First-principles data

Ni<sub>2</sub>Pt<sub>2</sub>CoMo<sub>3</sub> (space group Pmmm); PET-OMat-S (machine-learned potential); bulk modulus: 234 GPa
InBr<sub>2</sub>I (space group P6<sub>3</sub>/mmc); r2SCAN (remark: doubtful: two programs disagree under PBEsol); calculated smallest direct gap: 1.415 eV
PbRuLa (space group P4/nmm), using the LaRuGe cell parameters; HSE06; calculated band gap: 0.00 eV
NdGaO3 (space group Pnma); PBEsol; net magnetic moment: 0.60 μB per atom
CdAgCsSe<sub>2</sub> (space group I-4m2); BLYP; elastic constant C33: 27.50 GPa; elastic constant C44: 5.53 GPa; Poisson's ratio (Hill average): 0.311; longitudinal speed of sound in a polycrystal: 2.381 km/s; transverse speed of sound in a polycrystal: 1.246 km/s; elastic Debye temperature: 129.4 K
Ge3SnC6 (space group R3m); vdW-DF-cx (remark: doubtful: it includes the strain energy of another functional's geometry); formation energy: 0.80 eV per atom
MnHgSeTe (space group P-4m2); PET-OMat-S (machine-learned potential) (remark: not the ground state); lowest optical phonon at the zone centre (negative if imaginary): 22.20 cm⁻¹
NbPt4Se8Te2 (space group P3m1), +2.4% biaxial strain in the (0001) plane, other dimensions held; rMS-RPBEl; density of states within about 0.4 eV of the Fermi level: 0.333 states/eV per atom
Zn<sub>3</sub>S<sub>2</sub>Te (space group P6<sub>3</sub>mc); AM05; hole mass (harmonic mean over directions): 0.305 m_e
SnIn<sub>2</sub>SrO<sub>6</sub> (space group R-3), +1% isotropic strain within the (0001) plane; PBEsol; mean electron effective mass: 0.32 electron masses
AlInNb<sub>4</sub>C<sub>2</sub> (space group P-6m2), using the V<sub>4</sub>InAlC<sub>2</sub> cell parameters; HSE06; density of states within about 0.2 eV of the Fermi level: 0.280 states/eV per atom
tetragonal OsCoSr<sub>2</sub>O<sub>6</sub>; r2SCAN; formation energy: -2.08 eV per atom
C<sub>20</sub>H<sub>17</sub>N<sub>3</sub>O<sub>3</sub> (space group P1), at p = 0.5 GPa; MACE-MPA-0+D3(BJ) (machine-learned potential); volume: 9.8 Å³ per atom [experiment: C20H17N3O3 (P1) at ambient pressure: volume 10.45 Å³/atom (293 K, diffraction)]
Zn<sub>2</sub>Ge<sub>2</sub>PAs<sub>3</sub> (space group Fmm2); r2SCAN; energy relative to the C2 order: 27.24 meV/atom
hcp wolfram; EAM (force field); volume: 14.5 Å³ per atom [experiment: W (Im-3m): volume 15.85 Å³/atom (diffraction)]
PdCoSrO<sub>6</sub> (space group P-31m); r2SCAN; volume: 13.1 Å³ per atom
Mg12Zn2In3Ga (space group P-6), +1% biaxial strain in the (10-10) plane; PET-OMat-S (machine-learned potential); volume: 21.7 Å³ per atom
zinc indium selenide (space group R3m), +1% isotropic strain within the (0001) plane; HSE06+D3; strain normal to the (0001) plane: -0.552 %
cadmium germanium diarsenide (space group Amm2); r2SCAN; formation energy: -0.05 eV per atom [experiment: CdGeAs2 (I-42d): formation enthalpy -64.8 kJ/mol, or -0.168 eV/atom]
SrKAs (space group P4/nmm), using the KSrSb cell parameters; DD-RSH-CAM; onset of strong absorption (10 per μm): 2.357 eV; reflectance at 589 nm: 23.28 %; refractive index at 589 nm: 2.828; extinction coefficient at 589 nm: 0.305; refractive index at 193 nm: 0.775; extinction coefficient at 193 nm: 0.888
GaIn<sub>3</sub>As<sub>2</sub>Sb<sub>2</sub> (space group Pmm2), -1.5% isotropic strain within the (001) plane; PET-OMat-S (machine-learned potential); energy relative to the unstrained cell: 2.852 meV/atom; mean in-plane stress, positive in tension: -0.975 GPa
Ag4TeSe5 (space group I4/m); PBEsol; reflectance at 589 nm: 63.39 %; refractive index at 589 nm: 2.521; extinction coefficient at 589 nm: 3.892; refractive index at 193 nm: 1.091; extinction coefficient at 193 nm: 1.606
In2Zr2Se3S3 (space group Pm), +2% biaxial strain in the (001) plane; r2SCAN; density of states within about 0.2 eV of the Fermi level: 0.609 states/eV per atom; mean in-plane stress, positive in tension: 1.008 GPa
Ag3Pd3InSb (space group Imm2), +1.2% biaxial strain in the (010) plane; r2SCAN; lattice constant a: 4.847 Å; lattice constant b: 4.738 Å; lattice constant c: 12.38 Å; density: 10.27 g/cm³; mean distance to the nearest neighbour: 2.773 Å; shortest distance from Pd to its first shell of neighbours: 2.730 Å
Al<sub>5</sub>P<sub>3</sub>As<sub>2</sub> (space group C2); GFN1-xTB (tight binding); lowest optical phonon at the zone centre (negative if imaginary): 103.2 cm⁻¹
Ti<sub>3</sub>ZrB<sub>2</sub> (space group Cm); r2SCAN; density of states within about 0.4 eV of the Fermi level: 0.768 states/eV per atom
FeHf<sub>2</sub>N (space group P6<sub>3</sub>/mmc), using the Hf<sub>2</sub>GaN cell parameters; PBEsol; calculated band gap: 0.00 eV
C<sub>6</sub>H<sub>5</sub>ClN<sub>2</sub> (space group P-1); rVV10; bulk modulus: 15 GPa
Sr<sub>2</sub>SeI<sub>2</sub> (space group R-3m); rVV10; bulk modulus: 21 GPa
Bi<sub>4</sub>SnS<sub>7</sub> (space group Cm); r2SCAN+rVV10; volume: 25.6 Å³ per atom
C4H7BrClNS2 (space group Cc), at 0.5 GPa; B3LYP; calculated band gap: 3.89 eV
V<sub>2</sub>NbTaPbO<sub>11</sub> (space group R3m), +2% equibiaxial strain in (0001), other strain components zero; r2SCAN; mean electron effective mass: 1.00 electron masses